DFT results

- Ca2La3N4 [C2/m]: optB86b-vdW (remark: the magnetic order is undecided) largest atomic moment 0.02 μB, magnetisation 0.04 T, size of the spin polarisation at Fermi level 7 %
- Fe8MnZn3O16 [No. 160]: r²SCAN+U largest atomic moment 4.01 μB, magnetisation 0.00 T, lead of parallel spins over the best other order -65 meV per magnetic atom
- Al4Dy3 [No. 71]: DFT-r2SCAN (remark: 4f moments left out; the magnetic order is undecided) largest atomic moment 0.18 μB, magnetisation 0.07 T, size of the spin polarisation at Fermi level 23 %, lead of parallel spins over the best other order 1 meV per magnetic atom
- cubic V2FeO4: r²SCAN+U largest atomic moment 3.32 μB, magnetisation 0.00 T; vs experiment: saturation moment per atom = 0.279 μB (spinel)
- Fe2La2Te5 [No. 36]: DFT-r2SCAN largest atomic moment 3.34 μB, magnetisation 0.00 T, lead of parallel spins over the best other order -43 meV per magnetic atom
- Sr3Rh2O7 [I4/mmm]: DFT-r2SCAN (remark: the magnetic order is undecided) largest atomic moment 0.58 μB, magnetisation 0.16 T, size of the spin polarisation at Fermi level 91 %, lead of parallel spins over the best other order 0.0 meV per magnetic atom
- CoLaN3 [No. 100]: DFT-r2SCAN (remark: the magnetic order is undecided) largest atomic moment 1.24 μB, magnetisation 0.00 T, size of the spin polarisation at Fermi level 0.00 %
- CrWV4 [No. 65]: DFT-r2SCAN largest atomic moment 1.71 μB, magnetisation 0.00 T, size of the spin polarisation at Fermi level 0.00 %, lead of parallel spins over the best other order -18 meV per magnetic atom
- MoEuO4 [No. 88]: r²SCANh largest atomic moment 6.71 μB, magnetisation 0.96 T, lead of parallel spins over the best other order 4 meV per magnetic atom
- Ni4Si [No. 65]: DFT-r2SCAN (remark: the magnetic order is undecided) largest atomic moment 0.36 μB, magnetisation 0.21 T, size of the spin polarisation at Fermi level 47 %, lead of parallel spins over the best other order 3 meV per magnetic atom
- Y6C3Te2 [No. 12]: DFT-r2SCAN largest atomic moment 0.04 μB, magnetisation 0.06 T, size of the spin polarisation at Fermi level 14 %
- La2IrO6 [P21/c]: DFT-r2SCAN largest atomic moment 1.11 μB, magnetisation 0.00 T, lead of parallel spins over the best other order -21 meV per magnetic atom
- MnTb7I12 [No. 148]: DFT-r2SCAN (remark: 4f moments left out) largest atomic moment 3.05 μB, magnetisation 0.00 T, lead of parallel spins over the best other order -4 meV per magnetic atom
- ZrFe3Ge2 [P63/mmc]: DFT-r2SCAN largest atomic moment 2.82 μB, magnetisation 0.00 T, size of the spin polarisation at Fermi level 0.00 %, lead of parallel spins over the best other order -51 meV per magnetic atom
- triclinic WCuO4: DFT-r2SCAN largest atomic moment 0.68 μB, magnetisation 0.00 T, lead of parallel spins over the best other order -15 meV per magnetic atom; vs experiment: ordered moment = 0.67 μB (for Cu)
- hexagonal SnFe: DFT-r2SCAN largest atomic moment 2.60 μB, magnetisation 0.76 T, size of the spin polarisation at Fermi level 8 %, lead of parallel spins over the best other order 13 meV per magnetic atom; vs experiment: ordered moment = 1.85 μB (for Fe, at 100 K, by neutron diffraction, on a powder)